Simulation summary

* CdMgCl4 (C2/m), sheet, 5 layers: PBEsol+D3(BJ) computed E_gap 4.00 eV
* α-cristobalite germanium oxide(001), film thickness 11.0 Å: LDA computed E_gap 2.36 eV; vs lab value: bulk GeO2 (rutile, P42/mnm): optical gap = 5.35 eV (direct-allowed transition)
* tetragonal ordered KAl0.5In0.5Te2 (I-42m): GW (G0W0@PBE) computed E_gap 2.20 eV
* beta-trisilicon tetranitride: HSE06@PBE computed E_gap 5.78 eV; vs lab value: Si3N4 (amorphous): band gap = 5.0 eV (stoichiometric)
* orthorhombic Ge1 Si1 W1(001) (Cmcm), film thickness 4.6 Å: GGA-PBEsol computed E_gap 0.00 eV
* orthorhombic Ir1 S1 Sb1(100) (Pmn2_1), film thickness 9.6 Å: RPBE computed E_gap 0.00 eV
* orthorhombic In1 N3 Sc2(010) (Immm), film thickness 6.8 Å: GGA-PBE computed E_gap 1.16 eV
* monoclinic Hf1 S2 Se2 Sn1 (P2/m), 2D slab, 1 layer thick: MS2 computed E_gap 0.00 eV
* trigonal As1 S9 Sb2 Tl9 (P3m1): HSE06@PBE computed E_gap 2.09 eV
* tetragonal Bi1 Nb1(110) (I4_1md), film thickness 8.2 Å: GGA-PBE computed E_gap 0.00 eV
* tetragonal O6 Sn1 Sr2 Ti1(100) (I4/m), film thickness 11.2 Å: GGA-PBEsol computed E_gap 2.75 eV
* Ge3C (P3m1), (11-20) surface, 7.3 Å film: LDA (remark: doubtful: the gap is so narrow that the bands may be crossed or inverted) computed E_gap 0.11 eV
* beta-PbO (Pbcm), sheet, 4 layers: r²SCAN+rVV10 computed E_gap 2.55 eV; vs lab value: bulk PbO (massicot, Pbcm): band gap = 2.8 eV
* 3C-SiC (F-43m), (110) surface, 6.2 Å film, hydrogen-capped: HSE computed E_gap 3.44 eV; vs lab value: bulk SiC (3C, F-43m): band gap = 2.2 eV (298 K)
* β-GaAlO3: PBE+D3 computed E_gap 3.36 eV; vs lab value: GaAlO3 (alloy, R-3c): band gap = 6.45 eV (film, XPS energy-loss onset)
* tetragonal S2 Sc2 Se1(100) (I-4m2), film thickness 9.4 Å: LDA computed E_gap 0.00 eV
* monoclinic Ga5 In1 N6 (Pm): HSE06@PBE computed E_gap 2.01 eV
* monoclinic ordered Hf0.5Zr0.5O2 (P2_1/m): PBE0@PBE computed E_gap 6.95 eV
* cubic SbNa3: HSE06@PBE computed E_gap 1.11 eV; vs lab value: SbNa3 (α, P63/mmc): band gap = 1.1 eV
* MoSeTe (P-3m1), sheet, 2 layers: r²SCAN+D3(BJ) computed E_gap 1.26 eV
* monoclinic Co1 Cu1 Ni4 (Cm): rSCAN computed E_gap 0.00 eV
* bcc indium metal(001), film thickness 9.5 Å: r²SCAN computed E_gap 0.00 eV; vs lab value: bulk In (I4/mmm): band gap = 0 eV (a metal, no gap)
* AlB2-type chromium diboride(11-20), film thickness 5.9 Å: r²SCAN computed E_gap 0.00 eV; vs lab value: bulk CrB2 (P6/mmm): band gap = 0 eV (a metal, no gap)
* 1T-hafnium disulphide, 2D slab, 5 layers thick: HSE computed E_gap 1.79 eV; vs lab value: bulk HfS2 (1T octahedral layered, P-3m1): band gap = 1.96 eV